ThMoB4 [Cmmm]; GGA-PBE; volume 11.4 Å^3/atom [lab value: volume 11.35 Å³/atom (diffraction)]
N2TiV [I4_1/amd], spin polarisation off; r²SCAN; volume 9.1 Å^3/atom
AlLa2MnO6 [Pmc2_1]; r2SCAN+U; volume 11.5 Å^3/atom
RbGeF3 [R3m]; GGA-PBE; volume 21.1 Å^3/atom
In2Te3 [Cc]; HSE; volume 37.3 Å^3/atom [lab value: In2Te3 (F-43m): volume 35.18 Å³/atom (diffraction)]
Be2IrNi [Fm-3m]; r²SCAN; volume 9.8 Å^3/atom
K2NbCl6 [P4/mnc]; r²SCAN; volume 27.6 Å^3/atom
OPb [Cmce]; r2SCAN+rVV10; volume 22.0 Å^3/atom [lab value: OPb (P4/nmm): volume 19.83 Å³/atom (295 K, diffraction)]